Simulation summary

revPBE gives Ti3W3SiGe2 (P-62m, hexagonal) an enthalpy of formation of -0.4 eV atom⁻¹.
PET-OMAD-S (machine-learned potential) gives Hf2ZrTiN4 (P2/m, monoclinic) a frequency of the lowest Γ-point optical mode (negative values denote imaginary frequencies) of 122.0 cm-1.
r²SCAN gives PtTe (P42/mmc, tetragonal) (remark: without LO-TO splitting) a highest-frequency Γ mode without LO–TO splitting of 216 cm-1. Experimentally, PtTe (R-3m) has a highest zone-centre phonon of 185.1 cm⁻¹ (film, Raman).
WC predicts that Y2NF2Br (P-6m2) has a computed band gap of 2.5 eV.